DFT results

[LDA] spinel ZnAl2S4: enthalpy of formation = -1.22 eV/atom
[PBEsol] (11-20) ordered Cd0.2Zn0.8Se0.6Te0.4 surface [R3m, no. 160], 8.3 Å film: mean distance to the closest neighbouring atom = 2.480 Å, slab thickness between the outermost nuclei = 7.600 Å, separation of the closest pair of atoms = 2.385 Å
[PBEsol] Cu8O2SeS [F-43m, no. 216]: directionally averaged hole effective mass (harmonic mean) = 0.378 mₑ
[PET-OMat-S (machine-learned potential)] FeVO4 [Cmcm, no. 63] (remark: not the ground state): atomic volume = 12.4 Å³/atom [expt.: volume = 11.86 Å³/atom (diffraction)]
[revPBE+D3] Si2N2O, slab model of the (110) surface, about 14 Å thick, with Sb for the outermost N: valence band maximum below the vacuum level = 4.87 eV
[PBE+D3(BJ)] (11-20) wurtzite CdTe surface, 13.8 Å film: calculated min. direct gap = 1.422 eV [expt.: CdTe (P63mc): band gap = 1.47 eV (film, UV-Vis absorption)]
[PBE] Ge3Si3N8 [P-6], neutral H interstitial, 28-atom cell: maximum host-atom displacement Δr_max = 0.216 Å
[PBE+D3(BJ)] 1T-TaSe2 [P-3m1, no. 164], two-dimensional (2D) nanosheet, 1 layer: mean distance to the closest neighbouring atom = 2.599 Å, vertical height h between the lowest and highest atoms = 3.334 Å, a-axis length = 3.454 Å
[PET-OMAD-S (machine-learned potential)] ordered Sn0.375Si0.125Ge0.5 [P3m1, no. 156], neutral germanium vacancy (V_Ge) (site 3 of 4), 32-atom cell, from the pure elements: E_form = 1.67 eV
[LDA] InGaSe2 [P-3m1]: elastic stiffness constant C13 = 11.75 GPa, elastic stiffness constant C33 = 34.93 GPa, elastic stiffness constant C44 = 7.90 GPa, Hill-averaged Poisson ratio = 0.272
[PET-MAD-S 1.6 (machine-learned potential)] Ga3AlSb4 [Cm], neutral Sb vacancy (site 1 of 6), 32-atom cell, from the pure elements: E_form = 3.40 eV
[PBE] TiTaSi4 [P-1], Ni substituting for Si (next to 4 Si, 3 Ta and 1 Ti), 1 in 24: substitution energy = -1.47 eV